First-principles data

compound  space group  system  measured  theory  remark  result
Ta3Nb2CN4  P3m1  -  -  r²SCAN  doubtful  c-axis resistivity due to electron-phonon scattering at 300 K 171.0 uOhm cm
tetragonal Ba3Mn2S6  I4/mmm  -  -  PBEsol  -  formation energy per atom -1.47 eV/atom
rhombohedral Au3AgZn4  R-3m  -  -  r2SCAN+D3(BJ)-ATM+SOC  -  mean density of states in a window of roughly ±0.2 eV centred on E_F 0.234 states/eV per atom
tetragonal MoInZn2  P4/mmm  -  -  LDA  doubtful  mean carrier speed at the Fermi energy 5.810 10⁵ m/s
tetragonal Mg2HfZn3  P4/mmm  -  -  PET-MAD-S 1.6 (machine-learned potential)  -  volume per atom 17.4 Å^3/atom
tetragonal Cu2CdGeTe4  I-42m  -1.6% strain applied along the [001] axis  -  HSE06  -  computed minimum direct band gap 0.722 eV; strain energy E_s 0.864 meV/atom; uniaxial stress (+ tensile, − compressive) -0.589 GPa
tetragonal ordered Ba2Mg0.5Zn0.5  P4/mmm  -  -  WC+SOC  -  mean density of states in a window of roughly ±0.2 eV centred on E_F 1.078 states/eV per atom
monoclinic lanthanum tantalate  P2/c  -  LaTaO4 (P21/c): highest zone-centre phonon 832 cm⁻¹ (polycrystal, 97.5% dense, infrared reflectivity fit)  r²SCAN  without LO-TO splitting  top zone-centre optical mode 795 cm-1
trigonal TiNb5Al2C4  P3m1  -  -  r²SCAN  -  cell parameter a 3.122 Å; lattice constant c 19.00 Å; mass per unit volume 6.363 g/cm3; mean NN distance 2.286 Å
L12 Fe3Ga  Pm-3m  -  -  optB86b-vdW  -  lowest zone-center optical phonon frequency (negative if imaginary) 187.7 cm-1
tetragonal Ba3MgN2O  P4/mmm  -  -  HSE06  -  formation energy per atom -0.95 eV/atom
LuO3  Cmcm  -2% biaxial strain in the (001) plane  -  PBEsol  -  computed band gap 0.00 eV
hexagonal titanium monosulfide  P-6m2  strained +2.25% in shear between [1-100] and [0001]  -  HSE06  -  computed band gap 0.00 eV
cubic BaAl  Pm-3m  -  -  HSE03  -  computed band gap 0.00 eV
trigonal SrScZn2Ga2  P-3m1  with the lattice vectors of SrYZn2Ga2  -  HSE06  -  mean density of states in a window of roughly ±0.2 eV centred on E_F 0.343 states/eV per atom
V3Ni2  I4/mmm  -  -  PET-OMat-S (machine-learned potential)  -  formation energy per atom -0.15 eV/atom